Computed values

Formula	Space group	Case	Functional	Remark	Result	observed
FePd2Cu	Fmmm, no. 69	-	vdW-DF-cx	-	net spin moment 0.9 μB per atom	-
Ni2TiAl	Fm-3m, no. 225	-	PBEsol+DMFT	-	max. long-lived d moment (PM state) 0.111 μB; max. d-shell μ_inst 1.605 μB; QP mass enhancement 1.290	-
CuHg2GaS4	I-42m	-	LAK	-	calculated E_gap 0.5 eV	-
Ca2NiAuN	P4/mmm, no. 123	-	SevenNet-l3i5 (machine-learned potential)	-	C44 21.73 GPa; νH 0.302; polycrystalline longitudinal sound velocity 4.051 km s⁻¹; isotropic aggregate VS 2.157 km s⁻¹; Debye characteristic temperature from elastic data 269.9 K	-
TaNbPt2Au8	C2/m, no. 12	keeping the TaNbPt2Pd8 lattice	PET-OMat-S (machine-learned potential)	without LO-TO splitting	highest-frequency Γ mode without LO–TO splitting 228 cm⁻¹	-
NOF	P212121, no. 19	P = 4.5 GPa	HSE06+D3(BJ)	doubtful: the cells may differ in a second way, such as a distortion that only some of them made, so their differences needn't come from the stated change	calculated E_gap 4.4 eV	-
BaMnGe	P4/nmm, no. 129	-	TM	-	N(E) within ~0.2 eV of EF 0.884 states/eV per atom; spin polarization near the Fermi level -29.88 %; largest atomic spin magnetic moment 3.674 μB	ordered moment 3.7 μB (powder, for Mn, neutron diffraction)
GeSi3	Cmme, no. 67	-	MACE-MPA-0 (machine-learned potential)	-	formation energy per atom 0.1 eV per atom	-
InGaAl2N4	Cm, no. 8	-	TASK	-	calculated E_gap 2.8 eV	-
BaAg2VS4	I222, no. 23	-	HSE06 hybrid DFT	-	formation energy per atom -1.1 eV per atom	-
Ti2Nb4CN5	P3m1, no. 156	-	r2SCAN meta-GGA	-	atomic volume 11 Å³ per atom	-
NaLiCdTiO4	I-4, no. 82	ε_biax = +3% in the (001) plane	M08-SO	-	calculated E_gap 6.8 eV	-